{"compound": "MnCu2", "space_group": "Cmme", "method": "DFT (r2SCAN)", "average volume per atom [Å^3/atom]": 12.5}
{"compound": "MnRh3Sb4 (manganese rhodium antimonide)", "space_group": "P63/mmc, hexagonal", "method": "r²SCAN+rVV10", "average volume per atom [Å^3/atom]": 19.8}
{"compound": "Zr3CO4", "space_group": "R-3m, rhombohedral", "method": "r²SCAN+rVV10", "average volume per atom [Å^3/atom]": 11.6}
{"compound": "Cu7MgRh6O14 (copper magnesium rhodium oxide)", "space_group": "P-1, triclinic", "method": "DFT (r2SCAN)", "average volume per atom [Å^3/atom]": 11.6}
{"compound": "Sn2VO3(BO3)", "space_group": "P21, monoclinic", "method": "r²SCAN+rVV10", "average volume per atom [Å^3/atom]": 13.1}
{"compound": "BiSnTe3 (bismuth tin telluride)", "space_group": "P-31m, trigonal", "method": "r²SCAN+rVV10", "average volume per atom [Å^3/atom]": 36.1}
{"compound": "CrVBO5", "space_group": "C2/c, monoclinic", "method": "DFT (r2SCAN)", "average volume per atom [Å^3/atom]": 9.6}
{"compound": "NbNi3Se5 (niobium nickel selenide)", "space_group": "P21/m, monoclinic", "method": "r²SCAN+rVV10", "average volume per atom [Å^3/atom]": 18.3}
{"compound": "RuTaO5 (ruthenium tantalum oxide)", "space_group": "P-1, triclinic", "method": "r²SCAN+rVV10", "average volume per atom [Å^3/atom]": 11.3}
{"compound": "Mg2HfGeO6", "space_group": "P-1", "system": "no spin", "method": "DFT (r2SCAN)", "average volume per atom [Å^3/atom]": 11.7}
{"compound": "Y2TaPdS6", "space_group": "P21/m", "method": "r²SCAN+rVV10", "average volume per atom [Å^3/atom]": 18.4}
{"compound": "Ag2Fe2ZrO5 (silver iron zirconium oxide)", "space_group": "P1, triclinic", "method": "r²SCAN+U", "average volume per atom [Å^3/atom]": 13.7}
{"compound": "Th-Mn-Al compound Th2MnAl3", "space_group": "P63/mmc, hexagonal", "method": "DFT (r2SCAN)", "average volume per atom [Å^3/atom]": 21.3}
{"compound": "AuAlWO6 (gold aluminum tungsten oxide)", "space_group": "Pbcm, orthorhombic", "method": "DFT (r2SCAN)", "average volume per atom [Å^3/atom]": 12.8}
{"compound": "Ir2SiO7", "space_group": "P2", "method": "r²SCAN+rVV10", "average volume per atom [Å^3/atom]": 11.8}
{"compound": "HfMnNiZn2Ge4", "space_group": "P-4m2, tetragonal", "method": "DFT (r2SCAN)", "average volume per atom [Å^3/atom]": 16.0}
{"compound": "K2SrTc2O5F2", "space_group": "P21/m, monoclinic", "method": "DFT (r2SCAN)", "average volume per atom [Å^3/atom]": 15.0}
{"compound": "Fe2Co2B (iron cobalt boride)", "space_group": "Amm2, orthorhombic", "method": "DFT (r2SCAN)", "average volume per atom [Å^3/atom]": 10.1}
{"compound": "TlSbSe2", "space_group": "P21/m, monoclinic", "method": "r²SCAN+rVV10", "average volume per atom [Å^3/atom]": 28.1, "experimental value": "TlSbSe2 (Cmmm): volume 28.21 Å³/atom (diffraction)"}
{"compound": "KU2O6 (potassium uranium oxide)", "space_group": "P4mm, tetragonal", "method": "r²SCAN+U", "average volume per atom [Å^3/atom]": 16.9}
{"compound": "MoNi3As3 (molybdenum nickel arsenide)", "space_group": "C2/m, monoclinic", "method": "r²SCAN+rVV10", "average volume per atom [Å^3/atom]": 13.9}
{"compound": "Zr-Ir-Pt compound Zr2Ir3Pt3", "space_group": "Pmmm, orthorhombic", "method": "DFT (r2SCAN)", "average volume per atom [Å^3/atom]": 15.8}
{"compound": "h-BN-type MgO", "method": "DFT (r2SCAN)", "average volume per atom [Å^3/atom]": 11.0, "experimental value": "MgO (Fm-3m): volume 9.35 Å³/atom (300 K, diffraction)"}
{"compound": "NiAlAsSe", "space_group": "P3m1, trigonal", "method": "r²SCAN+rVV10", "average volume per atom [Å^3/atom]": 19.0}
{"compound": "LaCoInO5 (lanthanum cobalt indium oxide)", "space_group": "Pmmm, orthorhombic", "method": "r²SCAN+U", "average volume per atom [Å^3/atom]": 14.3}
{"compound": "Y-Rh-Zn compound YRhZn", "space_group": "Pnma, orthorhombic", "method": "DFT (r2SCAN)", "average volume per atom [Å^3/atom]": 18.7}
{"compound": "Na-Cd-In-Bi compound NaCdInBi2", "space_group": "P2/m, monoclinic", "method": "r²SCAN+rVV10", "average volume per atom [Å^3/atom]": 30.9}
{"compound": "NbMo2GaB4 (niobium molybdenum gallium boride)", "space_group": "Pmmm, orthorhombic", "method": "DFT (r2SCAN)", "average volume per atom [Å^3/atom]": 10.4}
{"compound": "GeS4", "space_group": "P1, triclinic", "method": "r²SCAN+rVV10", "average volume per atom [Å^3/atom]": 26.9}
{"compound": "CoNi4GaTe2", "space_group": "R-3m", "method": "DFT (r2SCAN)", "average volume per atom [Å^3/atom]": 15.2}
{"compound": "Zn3Be2O5 (zinc beryllium oxide)", "space_group": "Pmmm, orthorhombic", "method": "DFT (r2SCAN)", "average volume per atom [Å^3/atom]": 9.6}
{"compound": "CuTe2Cl", "space_group": "P21/c, monoclinic", "method": "optB86b-vdW", "average volume per atom [Å^3/atom]": 27.1, "experimental value": "volume 27.39 Å³/atom (diffraction)"}